## dimagnesium silicate in P-3m1, No. 164, uniaxially strained by +2% along [0001]
rigid-ion Morse (force field) results
cell volume per atom: 11 A^3/atom
observed: unstrained Mg2SiO4 (Pnma): volume = 10.33 Å³/atom (298 K, diffraction)

## Al2Ni in Fm-3m
MACE-MPA-0 (machine-learned potential) results
cell volume per atom: 15 A^3/atom

## GaMn₂Ni₄Pb in R-3m, No. 166
MACE-MPA-0 (machine-learned potential) results
cell volume per atom: 14 A^3/atom

## O₄RuTa in P2₁/c, No. 14
DFT (LDA) results
remark: doubtful
cell volume per atom: 10 A^3/atom

## BrCl₂Cs₃ in Immm, No. 71, uniaxially strained by -1.2% along [100]
PET-MAD-S 1.6 (machine-learned potential) results
cell volume per atom: 44 A^3/atom

## Cu₂GaInSe₄ in I-4, No. 82
DFT (PBEsol) results
cell volume per atom: 23 A^3/atom

## titanium(III) nitride
DFT (PBE) results
cell volume per atom: 10 A^3/atom
observed: volume = 9.49 Å³/atom (diffraction)

## silicon(IV) selenide in Ibam, No. 72, uniaxially strained by -2.4% along [001]
PBE+D3 results
cell volume per atom: 28 A^3/atom
observed: unstrained SiSe2 (Ibam): volume = 28.28 Å³/atom (diffraction)

## LaAlO3 in I4/mcm, +2% biaxial strain in the (001) plane
DFT (PBE) results
cell volume per atom: 11 A^3/atom
observed: unstrained LaAlO3 (Pm-3m): volume = 11.11 Å³/atom (diffraction)

## AgAlPtRu₂ in I4mm, No. 107
DFT (PBE) results
cell volume per atom: 15 A^3/atom

## C₃Ge₂Sn₅ in P3m1, No. 156
DFT (PBE) results
cell volume per atom: 21 A^3/atom

## SrMgH4 in Cmc21, at 6 GPa
SevenNet-l3i5 (machine-learned potential) results
cell volume per atom: 11 A^3/atom

## Ge₂O₆Ti in C2, No. 5, biaxial ε∥ = -1%, (010) plane
DFT (PBE) results
cell volume per atom: 16 A^3/atom

## gallium monoselenide in C2/m, No. 12
PET-OMat-S+D3(BJ) (machine-learned potential) results
cell volume per atom: 24 A^3/atom
observed: GaSe (P63/mmc): volume = 24.13 Å³/atom (diffraction)

## S₂SnZn in P-6m2, No. 187
rev-vdW-DF2 results
cell volume per atom: 27 A^3/atom

## Al₂BN₆Sc₃ in P3m1, No. 156
PET-OMAD-S (machine-learned potential) results
cell volume per atom: 12 A^3/atom